Calculated properties

crystal; symmetry; case; functional; remark; result; expt.
NbMoSnC; P-3m1; -; HSE06; -; density of states within about 0.2 eV of the Fermi level 0.446 states/eV per atom; -
chalcopyrite silver gallium sulfide; -; uniaxial strain ε = +2% along [100]; SOGGA11; -; volume 22.8 Å³ per atom; unstrained AgGaS2 (I-42d): volume = 21.30 Å³/atom (diffraction)
ordered Ge0.6Sn0.4S0.6Se1.4; P3m1, No. 156; -; r2SCAN+rVV10; -; theoretical band gap 0.00 eV; -
CaGeH6; R-3, No. 148; -; WC; -; volume 9.5 Å³ per atom; -
ordered Cd0.2Hg0.2Zn0.6Te; R3m, No. 160; -; MACE-MPA-0 (machine-learned potential); without LO-TO splitting; highest zone-center phonon 175 cm⁻¹; -
Ba2Au6AlTl5; Pm, No. 6; -; PET-MAD-S 1.6 (machine-learned potential); without LO-TO splitting; highest zone-center phonon 244 cm⁻¹; -
Ti; Fm-3m; -; LDA; -; "density of states within about 0.2 eV of the Fermi level 1.581 states/eV per atom; mean Fermi velocity 3.782 10⁵ m/s; shear modulus (Hill average) 33.43 GPa; Young's modulus (Hill average) 91.97 GPa; elastic constant C11 142.6 GPa; elastic constant C12 113.6 GPa"; Ti (P63/mmc): shear modulus = 45 GPa, Young's modulus = 120 GPa (polycrystal, 99.4 wt.% purity)
SnGaBO4; Pnma; -; r2SCAN; -; formation energy -2.12 eV per atom; -
blue gold (AuIn2); -; uniaxial strain ε = +1.5% along [111]; PET-MAD-S 1.6 (machine-learned potential); -; volume 23.8 Å³ per atom; unstrained AuIn2 (Fm-3m): volume = 22.91 Å³/atom (diffraction)
MnWCo3; Cc; on the lattice of TaWCo3; HSE06; -; magnetic moment 1.61 μB per atom; -
Y2FeAu; P4/mmm, No. 123; -0.75% biaxial strain parallel to (001); r2SCAN; doubtful; volume 21.8 Å³ per atom; -
Ga4Al2AsSb5; C2, No. 5; -; HSE06; -; theoretical band gap 1.14 eV; -
barium selenide; P63/mmc, No. 194; -; BEEF-vdW; -; bulk modulus 33 GPa; BaSe (NaCl type, Fm-3m): bulk modulus = 36 GPa (mean cation polyhedral modulus, equals crystal's by symmetry)
La6CoSn2; P-62m; -; PBEsol; -; lowest optical phonon at the zone centre (negative if imaginary) 38.05 cm⁻¹; -
SrZn2O3; Immm, No. 71; -; PBEsol; -; "hole mass (harmonic mean over directions) 1.003 m_e; shear modulus (Hill average) 57.36 GPa; Young's modulus (Hill average) 150.1 GPa; Poisson's ratio (Hill average) 0.308; longitudinal speed of sound in a polycrystal 5.848 km/s"; -
NiTeMoO6; P21212; -; r2SCAN+rVV10; not the ground state; largest spin moment on one atom 1.693 μB; -
Fe3Al2Sn; P-3m1, No. 164; -; PBEsol; -; "density of states within about 0.2 eV of the Fermi level 1.010 states/eV per atom; spin polarisation near the Fermi level -54.83 %; largest spin moment on one atom 0.444 μB; magnetocrystalline anisotropy (positive for an easy axis) 0.001 meV/atom; magnetocrystalline anisotropy per volume (positive for an easy axis) 0.009 MJ/m³; orbital moment of the most magnetic element 0.023 μB"; -
YbFCl; P4/nmm, No. 129; under 12 GPa pressure; HSE06+BSE; -; median energy of the optical transitions 10.54 eV; -
SrLaPd2As2; Imm2, No. 44; -; r2SCAN; -; density of states within about 0.4 eV of the Fermi level 0.323 states/eV per atom; -
BiSb3S3Te3; Pm; -; MACE-MPA-0 (machine-learned potential); doubtful: it includes the strain energy of another functional's geometry; formation energy -0.19 eV per atom; -
AgHf2N3; P-3m1, No. 164; -; r2SCAN; doubtful: the cell is unstable against strain in DFT; "elastic constant C11 383.5 GPa; elastic constant C12 152.4 GPa; elastic constant C13 90.22 GPa; elastic constant C33 212.5 GPa; elastic constant C44 -40.42 GPa"; -
In2AlN3; P3m1; +1.5% uniaxial strain along [0001]; r2SCAN; -; volume 13.9 Å³ per atom; -
Sc2Al2B3N7; Imm2, No. 44; cell parameters taken from Ga2Al2B3N7; r2SCAN; doubtful; hole mass (harmonic mean over directions) 1.747 m_e; -
Mg3CdIr4Rh4Al4; P-43m; -; HSE06; -; theoretical band gap 0.00 eV; -
arsenic pentachloride; C2/m, No. 12; -; rev-vdW-DF2; -; volume 26.3 Å³ per atom; -
bismuth monoiodide; Pm-3m, No. 221; -; PET-OMat-S (machine-learned potential); doubtful: it includes the strain energy of another functional's geometry; formation energy 0.20 eV per atom; BiI (C2/m): formation enthalpy = -13.33 kcal/mol (298 K)
TiCr2MnO8; Cm, No. 8; -; N12; -; largest spin moment on one atom 2.615 μB; -
Fr4HgP2; R-3m; -; HSE06; -; volume 47.7 Å³ per atom; -
ordered Mg0.25Cd0.75Se0.25Te0.75; P3m1, No. 156; -2.4% biaxial strain parallel to (0001); r2SCAN; -; "median energy of the optical transitions 5.045 eV; energy relative to the unstrained cell 9.364 meV/atom; mean in-plane stress, positive in tension -1.818 GPa"; -
FeTi2Si2; P4/mbm, No. 127; +0.5% biaxial strain parallel to (100); PET-OMat-S (machine-learned potential); -; volume 14.0 Å³ per atom; -
PdNiCuSb; Pmmm, No. 47; -; HSE06; -; formation energy -0.25 eV per atom; -
Co2PdCu2; C2/m, No. 12; parallel spins; PBEsol; -; "largest spin moment on one atom 1.646 μB; density of states within about 0.4 eV of the Fermi level 0.878 states/eV per atom; spin polarisation near the Fermi level -61.16 %"; -